Calculated properties

PET-MAD-S 1.6 (machine-learned potential) predicts that SnGeSeTe (010) in R3m, No. 160 (8.3 Å thick layer) has a surface formation energy of 0.28 J/m2. HSE06 predicts that Se-site P (P_Se) (next to 2 Pb and 3 Sn) in PbSnSSe in Cm, No. 8 (sublattice concentration 1/6) has a calculated largest energy gap near the Fermi level of 0.731 eV and a calculated energy gap between occupied and unoccupied states of 0.000 eV. SevenNet-0+D3(BJ) (machine-learned potential) gives PbTiO3 in P21/m, No. 11 a cell volume per atom of 13.7 Å³/atom. In the lab, PbTiO3 (P4mm) shows a volume of 12.66 Å³/atom (90 K, diffraction). AM05 gives Si-site Ge (Ge_Si) (10-fold site) in Co2AuSi4 in R-3m, No. 166 (sublattice concentration 1/16) a N(E) within ~0.4 eV of EF of 0.399 states/eV per atom.